Crystal	Space group	System	measured	Functional	Remark	Result
C3H5NS2	P-1, no. 2	-	-	rVV10	-	reciprocal of the direction-averaged inverse hole effective mass 1.260 m_e
Ba2SiS4	Ama2	on the lattice of Sr2SiS4	-	r2SCAN	doubtful	reciprocal of the direction-averaged inverse hole effective mass 0.743 m_e
ZnTe (zinc telluride)	P6_422, no. 181	at 2 GPa	ZnTe (zincblende, F-43m) at ambient pressure: hole mass = 0.65 m_e (300 K)	GLLB-SC	-	reciprocal of the direction-averaged inverse hole effective mass 0.154 m_e
InSbS2	R3m	+1.5% biaxial strain in the (0001) plane	-	rVV10	-	reciprocal of the direction-averaged inverse hole effective mass 0.259 m_e; E_strain 2.471 meV/atom; average in-plane stress (tensile positive) 0.987 GPa
LiSr2AuO4	P4/mmm	-1% biaxial strain in the (001) plane	-	TASK	-	reciprocal of the direction-averaged inverse hole effective mass 1.322 m_e
B4CCl6O	R3m, no. 160	-	-	rMS-RPBEl	doubtful	reciprocal of the direction-averaged inverse hole effective mass 4.869 m_e
ordered Ti0.75Zr0.25S2	R-3m, no. 166	-	-	r2SCAN+D3(BJ)	-	reciprocal of the direction-averaged inverse hole effective mass 0.267 m_e
ZnMgSe2	Cm	Cm order	-	PBEsol	-	reciprocal of the direction-averaged inverse hole effective mass 0.357 m_e; energy relative to the Pmc21 ordering 2.872 meV/atom
C8H8N18O8	P-1, no. 2	+2% biaxial strain in the (001) plane	-	r2SCAN+D3(BJ)	-	reciprocal of the direction-averaged inverse hole effective mass 5.228 m_e; E_strain 0.855 meV/atom; average in-plane stress (tensile positive) 0.653 GPa
F6InIr	R-3, no. 148	-	-	LDA	doubtful	reciprocal of the direction-averaged inverse hole effective mass 7.518 m_e
AgGaO8Se2	C2/m, no. 12	+1.2% uniaxial strain along [001]	-	PBEsol	doubtful	reciprocal of the direction-averaged inverse hole effective mass 3.279 m_e
ordered Ba0.5Sr0.5CaZnN2	Amm2, no. 38	-	-	PBEsol	-	reciprocal of the direction-averaged inverse hole effective mass 0.678 m_e
S5Ta2	C2/c, no. 15	-	-	PBEsol	-	reciprocal of the direction-averaged inverse hole effective mass 0.232 m_e
C7H4Br2O	P2_1/m, no. 11	+1.5% biaxial strain in the (010) plane	-	r2SCAN+D3(BJ)	-	reciprocal of the direction-averaged inverse hole effective mass 1.336 m_e; E_strain 0.482 meV/atom; average in-plane stress (tensile positive) 0.415 GPa
3R-MoS2	R3m	-	MoS2 (2H, P63/mmc): hole mass = 0.8 m_e (in the basal plane, 20 K, ARPES)	non-SCC DFTB+LJ (tight binding)	-	reciprocal of the direction-averaged inverse hole effective mass 0.740 m_e
monoclinic Ba2BiO6Ta	-	-	-	BLYP	doubtful	reciprocal of the direction-averaged inverse hole effective mass 0.419 m_e
C2H6N4Se2	P2_1/c, no. 14	at 3 GPa	-	r2SCAN+D3(BJ)-ATM	-	reciprocal of the direction-averaged inverse hole effective mass 1.312 m_e
C6H6N2OTe2	P2_1, no. 4	-	-	AK13	doubtful	reciprocal of the direction-averaged inverse hole effective mass 2.258 m_e
C22H12S4	P-1, no. 2	at 4 GPa	-	r2SCAN+D3(BJ)	doubtful: the cell isn't fully relaxed	reciprocal of the direction-averaged inverse hole effective mass 3.355 m_e
CoLiO6Si2	R3, no. 146	-	-	r2SCAN	doubtful	reciprocal of the direction-averaged inverse hole effective mass 4.920 m_e
YOCl	R-3m	-	-	r2SCAN+rVV10	-	reciprocal of the direction-averaged inverse hole effective mass 1.974 m_e
AgBr2Cl2Tl	Cm, no. 8	-	-	r2SCAN+D3(BJ)	-	reciprocal of the direction-averaged inverse hole effective mass 1.354 m_e
Ag2LiSe4Ta	I-4, no. 82	-4.5% uniaxial strain along [100]	-	r2SCAN	doubtful	reciprocal of the direction-averaged inverse hole effective mass 1.474 m_e
ordered Cd0.8Mg0.2Se	I-4, no. 82	-	-	r2SCAN	-	reciprocal of the direction-averaged inverse hole effective mass 0.313 m_e